Simulation summary

compound	symmetry	case	method	result	measured
rhombohedral VTaO₃	R3c	-	r2SCAN	E_f -2.57 eV per atom	-
monoclinic metallic silver (Ag)	P2/m	no spin	r2SCAN+rVV10	average volume per atom 18.3 A^3/atom	Ag (Fm-3m): volume 17.05 Å³/atom (293 K, diffraction)
NaMo3Se3	P63/m	-	HSEsol	calculated minimum vertical gap between the valence and conduction bands 0.56 eV; theoretical density 6.32 g/cc; energy above the convex hull of competing phases -40 meV/atom	-
AgNiAlCl6	R3	-	HSE06	calculated minimum vertical gap between the valence and conduction bands 3.73 eV; calculated E_gap with SO coupling 3.68 eV	-
rhombohedral Sc₆As₅Se	R3m	-	r2SCAN	bulk modulus 90 GPa	-
tetragonal SnMgK₂S₄	I4̄2m	-	r2SCAN+rVV10	calculated bandgap 3.02 eV	-
orthorhombic Cu₂NiSc	Pmmn	-	r2SCAN	E_f -0.26 eV per atom	-
Mg2Si	Pnma	-	r2SCAN	theoretical density 2.17 g/cc; energy above the convex hull of competing phases 89 meV/atom; cohesive energy of the solid 2.81 eV per atom; DOS at the Fermi level 0.12 per eV per atom	Mg2Si (phase not stated): density 2 g/cm³ (293 K, approximate value, cubic crystals)
AlGeSe3	R-3	neutral Se vacancy, Se-rich	HSE06+D3	energy of formation 1.78 eV	-
LiEuN	P42/mmc	-	r2SCAN	average volume per atom 16.4 A^3/atom	-
orthorhombic Nb₆O	Fddd	(111) surface	PBEsol	surface energy σ 2.43 J m-2	-
P2O3	P-1	(013) surface	r2SCAN+rVV10	surface energy σ 0.82 J m-2	-
hexagonal Hf₄CsN₅	P6₃/mmc	-	r2SCAN+rVV10	bulk modulus 167 GPa	-
Ruddlesden-Popper Sr3Fe2O6	I4/mmm	interstitial O	r2SCAN	binding energy of a single interstitial O atom 1.04 eV; ΔV_rel(O_i) 0.7 Å3; change in total magnetization of the cell upon insertion of one O atom 0.00 Bohr magnetons; magnitude of the volume change on inserting one O atom 0.7 Å3	-
trigonal Sc₂Si₉C₉O₄	P3m1	(0001) surface	band alignment in G0W0 (on r2SCAN's bands)	G0W0 ionization potential 7.29 eV; G0W0 electron affinity of the most stable surface 5.30 eV	-
orthorhombic SnCa₄SiO₄	Pmn2₁	-	r2SCAN	magnetic moment 0.00 μB/atom	-